Calculated properties

Q: What does GGA-PBE give for tetragonal BaSrScNbO₆ (P4/nmm, tetragonal)?
A: The theoretical band-gap energy is 0.7 eV.

Q: What does GGA-PBEsol give for rock salt CsCl (Fm-3m, cubic) (under uniaxial strain of +1% in the [110] direction)?
A: The strain energy is 0.151 meV atom⁻¹ and the stress along the uniaxial loading direction (positive for tension) is 0.123 GPa.

Task: estimate the HSE06 result for SrPbTi2O6 (P4/mmm) (-2.4% biaxial strain in the (001) plane).
Answer: theoretical minimum direct band gap 3.177 eV

Task: estimate the PBE+D3(BJ) result for orthorhombic AuBiCl₄ (Cmmm, orthorhombic) (at 1.5 gigapascals).
Answer: unit-cell parameter a 8.736 Å, b-axis lattice constant 9.411 Å, unit cell dimension c 3.987 Å, mass per unit volume 5.550 g cm⁻³, average nearest-neighbor distance 2.667 Å and shortest Au–neighbor distance in the first coordination shell 2.609 Å

Q: What does PBE0@PBE give for trigonal InGaP₂ (P3m1, trigonal) (under uniaxial strain of -1.6% in the [0001] direction)?
A: The theoretical minimum direct band gap is 2.037 eV.
In the lab, unstrained Ga0.5In0.5P (alloy, F-43m) shows a band gap of 1.98 eV.

Task: estimate the PET-OMat-S (machine-learned potential) result for infinite-layer CaCuO₂.
Answer: bulk modulus B 125 GPa
Measurements on it find a bulk modulus of 96 GPa.

Task: estimate the PBE+D3(BJ) result for rhombohedral CdSnP₂ (R3m, rhombohedral).
Answer: theoretical band-gap energy 0.0 eV
When CdSnP2 (chalcopyrite, I-42d) is measured, the band gap is 1.17 eV (direct, lowest interband transition A).

Task: estimate the GFN1-xTB (tight binding) result for ScTi3C4 (Cmmm) (+3% biaxial strain in the (010) plane).
Answer: cell volume per atom 10 Å^3/atom

Q: What does RPBE give for trigonal SnSiC₂ (P3m1, trigonal) (under biaxial strain of -2.4% in the (0001) plane)?
A: The electron effective mass m* is 0.50 m0.

Q: What does GGA-PBEsol give for cubic KSrIn₃P₄ (P-43m, cubic)?
A: The electron effective mass m* is 0.07 m0.

Q: What does GGA-PBEsol give for tetragonal LiZnPTe₄ (I-4, tetragonal)?
A: The E_form is -0.2 eV atom⁻¹.

Task: estimate the GGA-PBE result for tetragonal Hf₂SnSiO₈ (I-4m2, tetragonal).
Answer: directionally averaged hole effective mass (harmonic mean) 3.723 m0

Task: estimate the GGA-PBE result for orthorhombic Si₈CGe₇ (Amm2, orthorhombic) (+2% strain along the [100] axis, no transverse cell relaxation).
Answer: density of states within about 0.4 eV of the Fermi energy 0.066 states/eV per atom

Task: estimate the LDA result for L12 MnNi₃ (Pm-3m, cubic).
Answer: density of states within about 0.2 eV of the Fermi energy 1.345 states/eV per atom, spin polarisation in the vicinity of the Fermi level 17.09 % and largest local spin magnetic moment μ_spin 2.936 μ_B
Experimentally, it has an ordered moment of 3.18 μB (Cu3Au type, ordered, for Mn, 298 K, neutron diffraction).

Task: estimate the CHGNet 0.3.0 (machine-learned potential) result for CoNiSi4 (R-3m).
Answer: cell volume per atom 13 Å^3/atom

Q: What does PET-OMat-S (machine-learned potential) give for monoclinic CoTi₂P₂Cl₂ (Cm, monoclinic)?
A: The bulk modulus B is 35 GPa.

Q: What does LDA give for P2OSe2 (P4/nmm)?
A: The E_form is -0.2 eV atom⁻¹.

Task: estimate the SevenNet-l3i5 (machine-learned potential) result for wurtzite ZnTe (P63mc).
Answer: cell volume per atom 30 Å^3/atom
Experiment gives it a volume of 27.59 Å³/atom (diffraction).

Task: estimate the PET-MAD-S 1.6 (machine-learned potential) result for 8H-ZnS (P63mc) (-1% biaxial strain in the (10-10) plane).
Answer: cell volume per atom 19 Å^3/atom
In experiments on unstrained ZnS (8-layer polytype, P63mc), the volume is 19.71 Å³/atom (diffraction).

Task: estimate the MACE-MPA-0 (machine-learned potential) result for tetragonal Ta₃W₂Ru₅ (P4/mmm, tetragonal).
Answer: bulk modulus B 238 GPa

Task: estimate the GGA-PBEsol result for monoclinic Cd₂ZnS₃ (C2, monoclinic) (under biaxial strain of +2% in the (001) plane).
Answer: longest center-to-vertex distance in the S coordination polyhedron 2.537 Å and εzz (z normal to the (001) plane) -2.408 %

Task: estimate the MACE-MPA-0 (machine-learned potential) result for trigonal CoPdNi (P3m1, trigonal) (under biaxial strain of -1.5% in the (11-20) plane).
Answer: cell volume per atom 12 Å^3/atom

Q: What does non-SCC DFTB (tight binding) give for hexagonal SiC (P6₃/mmc, hexagonal) (+2% strain along the [11-20] axis, no transverse cell relaxation)?
A: The min. optical phonon freq. at Γ (imag. as negative) is 442.5 cm^-1.

Q: What does PBE+U give for orthorhombic V₂SnO₅ (Cmc2₁, orthorhombic)?
A: The largest local spin magnetic moment μ_spin is 1.870 μ_B.

Q: What does GGA-PBE give for monoclinic ZrNb₇ (P2/m, monoclinic) (under biaxial strain of -0.75% in the (100) plane)?
A: The density of states within about 0.2 eV of the Fermi energy is 1.521 states/eV per atom.

Q: What does GW (G0W0 from LDA) give for HfTiO4 (P-4m2)?
A: The theoretical band-gap energy is 4.0 eV.
Measurements on HfTiO4 (orthorhombic, Pbcn) find an optical gap of 3.42 eV (film, as deposited, indirect allowed transition, XPS Hf:Ti 0.48:0.52, optical absorption).

Task: estimate the GGA-PBEsol result for orthorhombic KBiHf₂O₆ (Amm2, orthorhombic).
Answer: directionally averaged hole effective mass (harmonic mean) 1.721 m0

Task: estimate the TPSS result for rhombohedral SiSn (R-3m, rhombohedral) (under biaxial strain of +2% in the (11-20) plane).
Answer: strain energy 8.531 meV atom⁻¹ and mean biaxial stress (tension positive) 2.408 GPa

Q: What does SevenNet-0 (machine-learned potential) give for tetragonal CsKNO₈Br (I-4m2, tetragonal)?
A: The E_form is -0.4 eV atom⁻¹.

Task: estimate the r²SCAN result for scheelite-type AgTcO₄ (under uniaxial strain of +3% in the [001] direction).
Answer: unit-cell parameter a 5.230 Å, unit cell dimension c 11.94 Å, mass per unit volume 5.487 g cm⁻³, average nearest-neighbor distance 1.860 Å and average lateral strain -1.178 %
Experimentally, unstrained AgTcO4 (I41/a) has a = 5.303, c = 11.81 Å (100 K, diffraction).

Q: What does r²SCAN give for tetragonal Ti₈N₅ (P-4m2, tetragonal) (+1.5% biaxial strain parallel to (100), zero out-of-plane strain)?
A: The average nearest-neighbor distance is 2.067 Å, the shortest N–neighbor distance in the first coordination shell is 2.019 Å and the longest center-to-vertex distance in the N coordination polyhedron is 2.240 Å.

Q: What does GGA-PBEsol give for PdAuSn6Bi2 (P2) (+1.2% biaxial strain in the (100) plane)?
A: The theoretical band-gap energy is 0.0 eV.